{"formula": "tetragonal CuNbAl2", "sg": "P4/mmm", "xc": "PBEsol", "remark": "without LO-TO splitting", "ω_max(Γ) [cm-1]": 376}
{"formula": "tetragonal Ag2Cu2TiTe4", "sg": "I-42m", "case": "+0.75% (001) biaxial strain", "xc": "HSE06", "remark": "without LO-TO splitting", "ω_max(Γ) [cm-1]": 276}
{"formula": "trigonal Ba3Sb2", "sg": "P-3m1", "xc": "PET-OMat-S (machine-learned potential)", "remark": "without LO-TO splitting", "ω_max(Γ) [cm-1]": 106}
{"formula": "ilmenite-type MgGeO3", "sg": "R-3", "case": "ε = -3% along [0001], all other strain components zero", "xc": "PBEsol", "remark": "without LO-TO splitting", "ω_max(Γ) [cm-1]": 715, "lab value": "unstrained MgGeO3 (R-3): highest zone-centre phonon = 722 cm⁻¹ (powder, Raman and infrared spectroscopy)"}